Simulation summary

- Ge2SSe (space group Pmc21), 2D form, 2-layer slab: LDA (remark: doubtful) ionisation energy 4.82 eV [lab value: Ge2SSe (alloy, Pnma): ionisation energy = 5.6 eV (XPS)]
- Ge2SiSn (11-20) (space group R3m), 4.1-Å-thick slab passivated with hydrogen: PBEsol ionisation energy 4.95 eV
- AlInP2, (11-20) thin film, t_film ≈ 8 Å, surface ∥ parent {110}_cubic, outermost P → N: PBE ionisation energy 5.12 eV
- Hf2S5Se3Sn2 (space group Cm), 2D form, 2-layer slab: HSE03 (remark: doubtful) ionisation energy 6.50 eV
- SnGe3 (space group R3m), (11-20) surface, 6.3 Å film, hydrogen-capped: PBE+D3(BJ) ionisation energy 4.51 eV
- O6Sr2TiZr (100) (space group I4/m), 5.6 Å slab: r2SCAN+D3(BJ) ionisation energy 5.65 eV
- HfMoN2O2 (110) (space group C2/m), 11.2 Å slab: PBEsol ionisation energy 5.99 eV
- Cd2Pb3SeTe4 (11-20) (space group R-3m), 4.4 Å slab: PBE ionisation energy 4.82 eV
- Cd2Cl6Mg (space group P-31m), 2D form, 2-layer slab: PBE+D3(BJ) ionisation energy 7.94 eV
- MnWO4 (space group P2/c), (001) surface, 5.0 Å film: r2SCAN ionisation energy 6.22 eV
- corundum-type indium oxide (0001) (space group R-3c), 7.4 Å slab: r2SCAN+rVV10 ionisation energy 6.75 eV [lab value: In2O3 (Ia-3): ionisation energy = 8.15 eV]
- GeSb4SnTe8, 2D form: PBEsol (remark: doubtful) ionisation energy 4.47 eV